PBEsol+DMFT at 600 K with a fixed double counting, paramagnetic predicts that LuCoAl [Amm2, orthorhombic] has a paramagnetic DMFT band gap of 0.0 eV, a DMFT mass renormalization of 1.53, a Sommerfeld coefficient γ per formula unit from DMFT of 13.2 mJ/(mol K²), a largest equal-time local moment ⟨m_z²⟩^(1/2) from dynamical mean-field theory (DMFT) of 1.54 μ_B and a largest persistent on-site moment along one axis in the paramagnetic DMFT solution of 0.54 μ_B.
r²SCAN predicts that the (012) face of BaSnS3 [Pnma, orthorhombic] has a surface formation energy of 0.42 J/m^2.
r²SCAN predicts that Y2Ir2Ge [C2/c, monoclinic] has a volume of 20.1 Å^3/atom.
r²SCAN gives MgHf2 [P63/mmc, hexagonal] a density ρ of 9.34 g cm⁻³, an energy above the convex hull of competing phases of 95 meV per atom, a cohesive energy of 4.77 eV per atom and an electronic DOS g(EF) of 0.71 per eV per atom.
r²SCAN gives Re2Co3Al [Cmmm, orthorhombic] an E_f of -0.06 eV per atom.
HSE06 predicts that Sr2SnS5 [P21212] has a magnetic moment per atom of 0.00 μB per atom.
r²SCAN gives Nb2S [C2/m] a bulk modulus B of 139 GPa.
r2SCAN+rVV10 predicts that Rb2K2OI2 [I4/mmm, tetragonal] has a shear modulus of 7 GPa and an elastic modulus (E) of 19 GPa.
When YMoFe11 (alloy, I4/mmm) is measured, the ordered moment is 2.4 μB (for Fe, 6 K, neutron powder diffraction). When YMoFe11 (tetragonal, I4/mmm) is measured, the saturation magnetisation is 1.12 T. r²SCAN predicts that YMoFe11 [Imm2, orthorhombic] has a largest atomic magnetic moment of 2.95 μ_B, a volume magnetization μ0M of 1.74 T, a magnitude of the spin polarization at the Fermi level of 7 % and an energy of the lowest non-ferromagnetic order relative to the ferromagnetic state of 64 meV per magnetic atom.
r²SCAN gives Lu2BeSi [P21/m, monoclinic] a magnetic moment per atom of 0.12 μB per atom.
r²SCAN predicts that FeCo5Ga4 [R-3m, rhombohedral] has a shear modulus of 96 GPa and an elastic modulus (E) of 245 GPa.
Measurements on Sr2CrSbO6 (P-1) find an ordered moment of 2.368 μB (for Cr, 2 K, neutron powder diffraction). r2SCAN+U gives Sr2CrSbO6 [Fm-3m] a largest atomic magnetic moment of 2.41 μ_B, a volume magnetization μ0M of 0.00 T and an energy of the lowest non-ferromagnetic order relative to the ferromagnetic state of -6 meV per magnetic atom.
r2SCAN+rVV10 predicts that the (010) surface of Cu7S4 [Pnma] has a surface formation energy of 0.62 J/m^2.
DD-r2SCANH with spin-orbit coupling gives Ga2Si2O7 [C2/c, monoclinic] a calculated bandgap of 7.96 eV.
r2SCAN+U predicts that β-NiC2O4 has a shear modulus of 48 GPa and an elastic modulus (E) of 116 GPa.
r²SCAN gives ThNiSi [I41md, tetragonal] a calculated bandgap of 0.00 eV.
r²SCAN gives Mg2BN2Br [C2/c, monoclinic] a magnetic moment per atom of 0.00 μB per atom.
r²SCAN gives antiperovskite Sr3SbN a shear modulus of 42 GPa and an elastic modulus (E) of 98 GPa.
r2SCAN+rVV10 gives ordered Hg0.5Cd0.5Te0.5S0.5 [R3m, rhombohedral] a volume of 29.7 Å^3/atom.
r²SCAN predicts that Ti6Fe7Al17 [Fm-3m, cubic] has a magnetic moment per atom of 0.06 μB per atom.
PBEsol+DMFT at 600 K with a fixed double counting, paramagnetic predicts that CrIn4 [Im-3m] has a paramagnetic DMFT band gap of 0.0 eV, a DMFT mass renormalization of 1.99, a Sommerfeld coefficient γ per formula unit from DMFT of 3.2 mJ/(mol K²), an instantaneous local moment from dynamical mean-field theory of 2.449 μ_B and a long-time local moment from DMFT of 0.90 μ_B.
r²SCAN predicts that the (101) surface of K2Na4Be2O5 [P42/mnm] has an ionization potential of 3.14 eV.
r²SCAN predicts that the (211) face of WTc2Si [Fm-3m, cubic] has a surface formation energy of 2.96 J/m^2.
diffusion Monte Carlo on cohesion (with LDA's fixed nodes, against r2SCAN+rVV10) gives ordered Sr1.25Ca0.75Si [Pm, monoclinic] a ΔE_coh (DMC − DFT) of -0.33 eV per atom.